{"compound": "Ta2SiB2", "space_group": "Cmcm", "system": "spin-restricted", "method": "r2SCAN+rVV10", "calculated band gap [eV]": 0.0}
{"compound": "rubidium hexafluorobismuthate (RbBiF6)", "space_group": "R-3", "method": "DD-r2SCANH with spin-orbit coupling", "calculated band gap [eV]": 8.6}
{"compound": "AlOCl", "space_group": "Pmmn", "method": "DD-r2SCANH", "calculated band gap [eV]": 9.4}
{"compound": "PbBrCl3", "space_group": "I4mm", "method": "HSE06", "calculated band gap [eV]": 1.0}
{"compound": "CuBTe2", "space_group": "I-42d", "method": "HSE06", "calculated band gap [eV]": 1.9}
{"compound": "antifluorite dipotassium selenide", "space_group": "Fm-3m", "method": "G0W0 with spin-orbit coupling", "calculated band gap [eV]": 4.0}
{"compound": "TaReO6", "space_group": "R-3", "method": "DD-r2SCANH with spin-orbit coupling", "calculated band gap [eV]": 2.1}
{"compound": "Cs3S5 (cesium sulfide)", "space_group": "P1", "method": "HSE06", "calculated band gap [eV]": 2.5}
{"compound": "BaPbOI2", "space_group": "C2/m", "method": "r2SCAN+rVV10", "calculated band gap [eV]": 3.2}
{"compound": "Ba3Ta6Si4O26", "space_group": "P-62m", "method": "r2SCAN", "calculated band gap [eV]": 3.6}
{"compound": "intermetallic BaRh", "space_group": "Pnma", "method": "r2SCAN", "calculated band gap [eV]": 0.0}
{"compound": "GaAlSiO5", "space_group": "P-1", "method": "r2SCAN", "calculated band gap [eV]": 5.3}
{"compound": "plumbous chloride (PbCl2)", "space_group": "Fm-3m", "measured": "PbCl2 (Pnma): band gap = 4.86 eV (probably a direct gap, at an unstated temperature, from optical spectra, on microcrystals embedded in NaCl)", "method": "HSE06", "calculated band gap [eV]": 4.4}
{"compound": "aluminum trihydride (AlH3)", "space_group": "R-3c", "measured": "optical gap = 3.72 eV (powder, UV-vis diffuse reflectance absorption edge)", "method": "r2SCAN", "calculated band gap [eV]": 3.0}
{"compound": "W2Si3 (tungsten silicide)", "space_group": "I4/mmm", "method": "r2SCAN", "calculated band gap [eV]": 0.0}
{"compound": "CsAcMo2O8 (cesium actinium molybdenum oxide)", "space_group": "I-4", "method": "HSE06", "calculated band gap [eV]": 4.9}